FeAsI (Pmn2_1) by PBE => lowest zone-centre optic mode frequency (negative when imaginary) 97.79 cm-1
MnCdTe2 (Pmn2_1) by PBE (remark: not the ground state) => maximum site-projected spin moment 4.193 μB
SnMg4Ge (P4/mmm) by PBE => elastic modulus C44 33.28 GPa, Poisson's ratio from the Hill-averaged bulk and shear moduli 0.222, polycrystalline longitudinal sound velocity 5.171 km/s, polycrystalline shear wave velocity 3.092 km/s, elastic Debye temperature θ_D 351.1 K
MgMn6Sn6 (P6/mmm) by optB88-vdW => magnetic moment 1.01 μ_B/atom
Mn2AsCl (P3m1) by PBEsol (remark: not the ground state) => magnetic moment 2.26 μ_B/atom
NiZrO3 (R-3) by r²SCAN => magnetic moment 0.00 μ_B/atom
ScGe2SbTe5 (P3m1), -1.5% biaxial strain parallel to (0001) by rev-vdW-DF2 => mean atomic volume 28.7 Å^3/atom
AlMnLa2O6 (C2/m) by LDA => magnetic moment 0.40 μ_B/atom
cinnabar-type HgTe by LDA => mean atomic volume 28.6 Å^3/atom [measured: HgTe (F-43m): volume 33.50 Å³/atom (diffraction)]
GaCd3N (Pm-3m) by PBE => E_form 0.50 eV/atom
Cr4FeCoS8 (F-43m) by PBE (remark: not the ground state; doubtful: it includes the strain energy of another functional's geometry) => E_form -0.58 eV/atom
Al2InP3 (Pmm2), ε = +3% along [010], all other strain components zero by MACE-MPA-0 (machine-learned potential) => strain-induced change in total energy 9.380 meV atom⁻¹, axial stress under uniaxial loading (tensile positive) 4.352 GPa
RuZrN2 (P3m1), at a pressure of 10 GPa by rSCAN => density of states within about 0.2 eV of the Fermi energy 0.390 states/eV per atom
LaSrC12 (P4/mmm) by rev-vdW-DF2 => computed band gap 0.00 eV
Al4Te2SeS (P3m1), uniaxial [1-100] strain of +1% by PBE+D3(BJ) => computed lowest direct band-gap energy E_dir 1.340 eV
FeCo2NiB4 (Pm), at 16 GPa by PET-OMat-S (machine-learned potential) => mean atomic volume 7.5 Å^3/atom
MnPBr (Pca2_1), spin polarisation off by PBE (remark: doubtful) => density of states within about 0.4 eV of the Fermi energy 1.244 states/eV per atom
Al3Ga3P5As (Pmm2) by PBE => polycrystalline longitudinal sound velocity 6.454 km/s, polycrystalline shear wave velocity 3.756 km/s, elastic Debye temperature θ_D 447.5 K
HgSiN2 (P3m1), -1.2% biaxial strain parallel to (11-20) by PBE => strain-induced change in total energy 3.071 meV atom⁻¹, mean in-plane normal stress in the tension-positive convention -3.288 GPa
InCuSe2 (C2/m) by PET-MAD-S 1.6 (machine-learned potential) (remark: doubtful) => lowest zone-centre optic mode frequency (negative when imaginary) 49.31 cm-1
LiHfZr2 (Pmm2), at 6 GPa by PBEsol => unit-cell parameter a 2.965 angstrom, lattice parameter b 4.918 angstrom, c-axis length 5.324 angstrom, ρ 7.870 g/cm³, average nearest-neighbor distance ⟨d_NN⟩ 2.965 angstrom, distance from hafnium to the closest atom in its first coordination shell 2.965 angstrom
LuMn5 (P6/mmm), on the lattice of LuNi5 by PBE => average nearest-neighbor distance ⟨d_NN⟩ 2.482 angstrom, mean first-shell distance at the Mn site 2.421 angstrom
Al4InSb5 (R3m), in the InGa4Sb5 lattice by PBEsol => average nearest-neighbor distance ⟨d_NN⟩ 2.665 angstrom, mean Al-site bond distance (CN = 4) 2.667 angstrom
paraelectric NbLiO3 (R-3c) by PBE => unit-cell parameter a 5.224 angstrom, c-axis length 13.79 angstrom, ρ 4.518 g/cm³, average nearest-neighbor distance ⟨d_NN⟩ 1.988 angstrom, distance from niobium to the closest atom in its first coordination shell 1.997 angstrom, longest Nb–neighbour distance in the first coordination sphere 1.997 angstrom [measured: a = 5.138, c = 13.499 Å (diffraction); NbLiO3 (point group 3m, R3c): density 4.7 g/cm³ (single crystal)]